DFT results

Q: What does HSE06 give for Ca4CoO6 [R-3c]?
A: The theoretical band gap is 3.0 eV.

Task: estimate the r²SCAN result for Pb3(AsO4)2 [P21/c].
Answer: theoretical band gap 3.9 eV

Q: What does DD-r²SCANH with spin-orbit coupling give for YCuW2O8 [P2/c]?
A: The excess of the least direct gap over the band gap by DD-r2SCANH is 0.16 eV.

Q: What does r²SCAN give for V4GaSnC2 [P-6m2]?
A: The bulk modulus is 165 GPa.

Task: estimate the r²SCAN result for a (101) slab of Nb2RuB2 [P4/mnc].
Answer: adsorption energy of whole H2O in r2SCAN -1.00 eV

Task: estimate the HSE06 result for ordered Cd0.25Zn0.75S [P-43m].
Answer: theoretical least direct gap 2.99 eV
Experimentally, Cd0.25Zn0.75S (alloy, P63mc) has a band gap of 3.2 eV (film, optical absorption).

Q: What does HSE06 give for Zn2SiTe4 [I-42m]?
A: The theoretical band gap is 2.0 eV.

Q: What does r²SCAN give for the (-121) surface of Ti2Ta4Nb5 [P-1]?
A: The work function is 4.6 eV.

Q: What does the study of adsorption in the RPA (on RPBE's orbitals and structures) give for a (11-20) slab of TiRhZn [P-3m1]?
A: The energy of CO on one atom less that at its best other site, in the RPA is 0.52 eV.

Task: estimate the r²SCAN+rVV10 result for ordered Hf0.25Ti0.75N [Cmmm].
Answer: bulk modulus 290 GPa

Q: What does r²SCAN+rVV10 give for cubic perovskite BaNpO3?
A: The volume is 17 Å³/atom.

Task: estimate the r²SCAN+rVV10 result for Ac2SnTe [I41/amd].
Answer: volume 39 Å³/atom